- LuFe4Ge2 in P42/mnm, (100) surface, 10.5 Å film: WC theoretical band gap 0.00 eV
- CN4Zr5(010) slab in Immm, 9.1 Å film: r2SCAN+D3(BJ)-ATM theoretical band gap 0.00 eV
- NdP5(001) slab in P2_1/m, 5.2 Å film: DFT-PBEsol (remark: doubtful: the result may owe much to the strain of another method's geometry) theoretical band gap 0.00 eV
- As4La5P in Immm: DFT-HSE06 (remark: doubtful: the gap is so narrow that the bands may be crossed or inverted) theoretical band gap 0.04 eV
- CuMgPd2, (110)-oriented slab, about 11 Å thick, with Mn for the outermost Cu: DFT-HSE06 theoretical band gap 0.00 eV
- YNbN2 in P63/mmc, (11-20) surface, 7.9 Å film: HISS (remark: doubtful) theoretical band gap 0.24 eV
- CdCl2SSn in Cmcm, two-dimensional (2D) nanosheet, 2 layers: DFT-HSE06 theoretical band gap 3.51 eV [experiment: bulk CdCl2SSn (orthorhombic): band gap 2.87 eV]
- GeLaNi(11-20) slab in P6_3/mmc, 4.1 Å film: HISS theoretical band gap 0.00 eV
- Co9Nb2Ta(0001) slab in R-3m, 6.2 Å film: PBEsol+SOC theoretical band gap 0.00 eV
- BaMg2AuSi in I4mm, (100) surface, 4.5 Å film: HSEsol theoretical band gap 0.00 eV
- F2Li5NaTe2 in I4/mmm: DFT-HSE06 theoretical band gap 3.64 eV
- GePd5RuSi2(110) slab in Amm2, 5.2 Å film: r2SCAN+SOC theoretical band gap 0.00 eV
- HfMgO3(10-11) slab in R-3, 8.7 Å film: DFT-HSE06 theoretical band gap 5.11 eV
- CdHgTe2(110) slab in I-42d, 9.2 Å film: DFT-HSE06 theoretical band gap 1.66 eV
- Hf2Mo8TiV in P-4m2: DFT-r2SCAN theoretical band gap 0.00 eV
- Ag2CuMg in Fm-3m: DFT (LDA) theoretical band gap 0.00 eV
- Hf3Si2(100) slab in P4/mbm, 14.0 Å film: BEEF-vdW theoretical band gap 0.00 eV
- CCrMoN in P3m1: DFT-HSE06 theoretical band gap 0.00 eV
- CrIr2Rh in Ama2: PBEsol+DMFT theoretical band gap 0.00 eV
- CaIrO3(0001) slab in R-3, 19.4 Å film: DFT-HSE06 theoretical band gap 0.00 eV [experiment: bulk CaIrO3 (post-perovskite, Cmcm): band gap 0.34 eV (resistivity)]
- OPoSr2(100) slab in P4/nmm, 9.6 Å film: DFT-r2SCAN theoretical band gap 1.72 eV
- Ti3VAl2N2 in P3m1, (11-20) surface, 5.9 Å film: DFT-PBEsol theoretical band gap 0.00 eV
- U4ReOsAl6 in P-3m1: DFT-PBEsol theoretical band gap 0.00 eV
- Au2BaMgZn2(10-10) slab in P-3m1, 7.8 Å film: DFT-HSE06 theoretical band gap 0.00 eV
- Ca2Mg6Y(10-10) slab in P6/mmm, 7.9 Å film: HSEsol theoretical band gap 0.00 eV
- MoNbS3Se in Cm: HSE06+D3(BJ) theoretical band gap 0.00 eV
- F6Mn2Sr(010) slab in C2/m, 4.1 Å film: r2SCAN+rVV10 (remark: not the ground state) theoretical band gap 2.94 eV
- Ge4Ta3Zr2(010) slab in P2_1/c, 6.9 Å film: DFT-HSE06 theoretical band gap 0.00 eV
- Ca2LaFe3O9 in P-3m1: DFT-HSE06 theoretical band gap 0.00 eV
- CuRh3Sc4(110) slab in P4/mmm, 6.7 Å film: DFT-HSE06 theoretical band gap 0.00 eV
- ScBi3S6 in P21/m, (001) surface, 11.0 Å film: optPBE-vdW theoretical band gap 0.90 eV
- HfInIr2(100) slab in I4/mmm, 8.6 Å film: MS-PBEl theoretical band gap 0.00 eV